Calculated properties

CuPt-ordered AlGaAs2 (space group R3m) / PBE / bulk elastic modulus 64 GPa
Au2CuInSn4 (space group Pmn2_1), under 1.5 GPa pressure / rSCAN / electronic DOS in a window of about ±0.4 eV centered on the Fermi energy 0.367 states/eV per atom
Mg4HfN4 (space group P-43m) / HSEsol / calculated direct band gap 3.913 eV
FePdAs2Se2 (space group P2_1), under 7.5 GPa pressure / PBE0 / calculated energy gap 1.7 eV
MoPt2-type VPt2 (space group Immm) / PBE (remark: doubtful: it includes the strain energy of another functional's geometry) / formation enthalpy -0.5 eV atom⁻¹ [experimental value: formation enthalpy -111.6 kJ/mol (direct synthesis calorimetry at 1473 K)]
V3FeSi4 (space group R3), using the Mn3FeSi4 cell parameters / PBEsol / calculated energy gap 0.0 eV
niobium disilicide (space group Fm-3m) / PBE (remark: doubtful) / electronic DOS in a window of about ±0.2 eV centered on the Fermi energy 0.857 states/eV per atom
Hf2Zr2CN2 (space group R3m) / SevenNet-l3i5 (machine-learned potential) / formation enthalpy -1.3 eV atom⁻¹